Simulation summary

crystal & symmetry & system & theory & remark & result & measured \\
\hline
Ca2SrN2 & P-3m1, #164 & - & GGA-PBEsol & - & static k value 28.0 & - \\
scheelite-type calcium molybdate & I41/a, #88 & (001) in-plane biaxial strain of +2% & GGA-PBEsol & - & static k value 12.5 & unstrained CaMoO4 (scheelite, tetragonal, I41/a): static permittivity 10.79 (ceramic, microwave dielectric measurement) \\
RaP2O6 & P-31m & on the lattice of RaAs2O6 & r²SCAN & - & incompressibility 72 GPa & - \\
CrNaSe2 & P-3m1, #164 & pressure: 4.5 GPa & optPBE-vdW & - & net magnetic moment μ 0.75 μB/atom & CrNaSe2 (R-3m) at ambient pressure: saturation moment per atom 0.75 μB (single crystal, in a saturating field, 2 K, SQUID magnetometry) \\
W2Cr5 & I4/mmm, #139 & - & vdW-DF2 & - & density of states within about 0.2 eV of the Fermi energy 0.802 states/eV per atom & - \\
FrCrF6 & R-3m & spins alternating (10-10) planes & GGA-PBEsol & - & calculated electronic band gap 0.00 eV & - \\
cadmium selenide (CdSe) & R3m, #160 & - & WC & - & calculated direct gap Eg,dir 0.431 eV & CdSe (hexagonal, P63mc): band gap 1.74 eV \\
Al4Pd5Hf & P4/mmm, #123 & - & HSE03 & - & density of states within about 0.2 eV of the Fermi energy 0.404 states/eV per atom & - \\
VCd3 & Pm-3m & - & AM05 & not the ground state & net magnetic moment μ 0.62 μB/atom & - \\
L12 NbRu3 & Pm-3m & -1.2% uniaxial strain along [110] & PET-OMat-S (machine-learned potential) & - & average volume per atom 14.8 Å3/atom & - \\
In3Cu3Ni4 & P2/m, #10 & - & GGA-PBEsol & - & density of states within about 0.2 eV of the Fermi energy 0.565 states/eV per atom; arithmetic mean of the Voigt and Reuss shear moduli 34.38 GPa; Hill Young's modulus EH 94.65 GPa; polycrystalline Poisson's ratio ν (Hill average) 0.377; longitudinal sound velocity vl (polycrystalline) 4.482 km/s; speed of sound (shear waves, polycrystal) 1.995 km/s & - \\
GaCr2VO6 & R3, #146 & - & r²SCAN & not the ground state & net magnetic moment μ 0.80 μB/atom & - \\
Co2WNb2Ti & I4mm, #107 & (001) in-plane biaxial strain of -1.5% & r²SCAN & - & average volume per atom 14.5 Å3/atom & - \\
Al3GaMg2O8 & R3m, #160 & (10-10) in-plane biaxial strain of +2.4%, no out-of-plane cell relaxation & DD-RSH-CAM & - & calculated direct gap Eg,dir 6.846 eV & - \\
MgV2O5 & Cmcm & +2.4% uniaxial strain along [001] & HSE & - & largest single-site spin moment (m_max) 1.030 μ_B & - \\
CsHTe & P21/m, #11 & - & vdW-DF2 & - & reciprocal of the direction-averaged inverse hole effective mass 0.776 m_e & - \\
tantalum(IV) sulfide (TaS2) & R3m, #160 & pressure: 6 GPa & r²SCAN+D3(BJ) & - & average volume per atom 17.7 Å3/atom & TaS2 (Fmm2) at ambient pressure: volume 35.06 Å³/atom (diffraction) \\
Pd5Hf & Cmmm, #65 & - & RPA@r²SCAN & - & enthalpy of formation -0.66 eV per atom & - \\
SbNS2Cl6 & Immm & at 6 GPa & mBEEF & - & calculated direct gap Eg,dir 1.620 eV & - \\
GaAlPAs & Pmm2 & +2.25% biaxial strain in the (100) plane & WC & - & calculated electronic band gap 0.88 eV & - \\
W2CrTaC3 & R3m, #160 & - & GGA-PBEsol & - & calculated electronic band gap 0.00 eV & - \\
GaIn3As3Sb & Amm2, #38 & - & GGA-PBEsol & - & incompressibility 54 GPa & - \\
BiY2Se & Fd-3m, #227 & - & r²SCAN & - & density of states within about 0.4 eV of the Fermi energy 0.369 states/eV per atom & - \\
AlInY2N4 & C2/m, #12 & - & GGA-PBEsol & - & static k value 44.1 & - \\
elemental silver (Ag) & Im-3m, #229 & pressure: 2.5 GPa & HSE & - & calculated electronic band gap 0.00 eV & Ag (phase not stated) at ambient pressure: band gap 0 eV (a metal, no gap) \\
AlCdSbS & R3m, #160 & - & PET-OMat-S (machine-learned potential) & - & average volume per atom 28.1 Å3/atom & - \\
LiSb3O8 & C2/m & - & SevenNet-0 (machine-learned potential) & - & average volume per atom 14.6 Å3/atom & LiSb3O8 (P21/c): volume 11.20 Å³/atom (diffraction) \\
InNiPd2 & P4/mmm, #123 & - & MACE-MPA-0 (machine-learned potential) & - & incompressibility 129 GPa & - \\
cadmium cyanamide (CdCN2) & R-3m, #166 & - & vdW-DF-cx & - & average volume per atom 13.2 Å3/atom & volume 13.10 Å³/atom (diffraction) \\
Ni2PtAl3 & P3m1 & +0.5% biaxial strain in the (10-10) plane & r²SCAN & - & calculated electronic band gap 0.00 eV & - \\
magnesium ferrite (MgFe2O4) & Imma, #74 & - & HSE & - & enthalpy of formation -2.09 eV per atom & MgFe2O4 (magnesioferrite, Fd-3m): formation enthalpy -1441.5 kJ/mol (298.15 K) \\
PtZr2HfS8 & P2/m, #10 & - & rev-vdW-DF2 & - & enthalpy of formation -1.37 eV per atom & - \\